First-principles data

Task: estimate the r²SCAN+rVV10 result for Fe2MnGa (Fm-3m) (remark: in its own antiferromagnetic order).
Answer: net magnetization 0.00 μB/atom

Task: estimate the DFT (PBEsol) result for tetragonal pentamolybdenum trisilicide (I4/mcm).
Answer: net magnetization 0.00 μB/atom

Q: What does vdW-DF-cx give for marcasite-type chromium diantimonide (remark: in its own antiferromagnetic order)?
A: The net magnetization is 0.00 μB/atom.
Measurements on CrSb2 (I4/mcm) find a saturation moment per atom of 0.4 μB (saturation moment).

Q: What does r²SCANh give for BaCuB2O5 (C2)?
A: The net magnetization is 0.11 μB/atom.

Task: estimate the revTPSS result for cobalt phosphorus trisulfide (C2/m) (remark: it relaxed far from the starting structure; in its own antiferromagnetic order).
Answer: net magnetization 0.00 μB/atom

Task: estimate the vdW-DF3-opt2 result for dhcp lanthanum.
Answer: net magnetization 0.00 μB/atom

Q: What does r²SCAN+rVV10 give for La4Ni3O10 (Cmce)?
A: The net magnetization is 0.24 μB/atom.

Q: What does rev-vdW-DF2 give for braunite (Mn7SiO12) (remark: in its own antiferromagnetic order)?
A: The net magnetization is 0.00 μB/atom.

Task: estimate the HSE06+D3 result for LiCa3OsO6 (R-3c) (remark: in its own antiferromagnetic order).
Answer: net magnetization 0.00 μB/atom

Task: estimate the DFT (PBEsol) result for A15 Cr3Ga (Pm-3n).
Answer: net magnetization 0.00 μB/atom

Task: estimate the r²SCANh result for double perovskite Ba2CoWO6.
Answer: net magnetization 0.30 μB/atom
Experiment gives it a saturation moment per atom of 0.21 μB (in a saturating field, 1.6 K, pulsed-field magnetization).

Q: What does LAK give for B2 RuGa (Pm-3m)?
A: The net magnetization is 0.14 μB/atom.

Task: estimate the rVV10 result for AlV4S8 (F-43m).
Answer: net magnetization 0.07 μB/atom

Task: estimate the B3LYP result for GdPt (Pnma).
Answer: net magnetization 3.54 μB/atom
In experiments on it, the net moment is 3.35 μB/atom (at 4.2 K, from the spontaneous magnetisation).

Task: estimate the PBE+D3 result for trirutile nickel tantalate (remark: in its own antiferromagnetic order).
Answer: net magnetization 0.00 μB/atom

Q: What does revTPSS give for AlB2-type chromium diboride (P6/mmm) (remark: in its own antiferromagnetic order)?
A: The net magnetization is 0.00 μB/atom.

Q: What does B3LYP give for hexagonal yttrium manganite (P63cm)?
A: The net magnetization is 0.27 μB/atom.
In experiments on YMnO3 (hexagonal, P63cm), the saturation moment per atom is 0.04 μB (in a saturating field, average per Mn over oxygen-deficient strained film on Al2O3 with coexisting ferromagnetic and antiferromagnetic regions, SQUID magnetometry).

Q: What does DFT (PBEsol) give for L12 ScRh3?
A: The net magnetization is 0.00 μB/atom.

Q: What does PBE+U give for cobalt fluoride (P42/mnm) (remark: in its own antiferromagnetic order)?
A: The net magnetization is 0.00 μB/atom.

Task: estimate the r2SCAN meta-GGA result for manganese metagermanate (Pbca) (remark: in its own antiferromagnetic order).
Answer: net magnetization 0.00 μB/atom

Task: estimate the rev-vdW-DF2 result for Fe2SiO4 (Pnma) (remark: in its own antiferromagnetic order).
Answer: net magnetization 0.00 μB/atom

Task: estimate the revTPSS result for cadmium ferrite (CdFe2O4) (remark: in its own antiferromagnetic order).
Answer: net magnetization 0.00 μB/atom

Task: estimate the HSEsol result for orthorhombic LuFeO3 (Pnma) (remark: in its own antiferromagnetic order).
Answer: net magnetization 0.00 μB/atom
In experiments on it, the saturation moment per atom is 0.0108 μB (orthoferrite, in a saturating field, weak ferromagnetic moment of canted antiferromagnet).

Q: What does r²SCAN+D4 give for LiCrGe2O6 (P21/c) (remark: in its own antiferromagnetic order)?
A: The net magnetization is 0.00 μB/atom.

Q: What does revPBE+D3 give for monoclinic violet tungsten oxide?
A: The net magnetization is 0.00 μB/atom.

Q: What does r²SCANh give for delafossite cuprous ferrite (remark: in its own antiferromagnetic order)?
A: The net magnetization is 0.00 μB/atom.
In experiments on CuFeO2 (R-3m), the saturation moment per atom is 1.25 μB (delafossite, rhombohedral, powder, in a saturating field, 8 K, pulsed-field magnetization).

Task: estimate the r²SCANh result for C15 ZrMo2.
Answer: net magnetization 0.04 μB/atom

Q: What does AM05 give for hexagonal palladium silicide?
A: The net magnetization is 0.00 μB/atom.

Task: estimate the rev-vdW-DF2 result for ilmenite NiTiO3 (R-3) (remark: in its own antiferromagnetic order).
Answer: net magnetization 0.00 μB/atom
Measurements on it find a saturation moment per atom of 0.446 μB (in a saturating field, 1.5 K, pulsed-field magnetisation).

Q: What does r²SCAN+D3 give for uranium diarsenide (P4/nmm) (remark: in its own antiferromagnetic order)?
A: The net magnetization is 0.00 μB/atom.

Task: estimate the r²SCAN+rVV10 result for orthorhombic bixbyite manganese sesquioxide (remark: in its own antiferromagnetic order).
Answer: net magnetization 0.00 μB/atom

Task: estimate the DFT (PBEsol) result for α-nickel(II) sulfide (P63/mmc).
Answer: net magnetization 0.00 μB/atom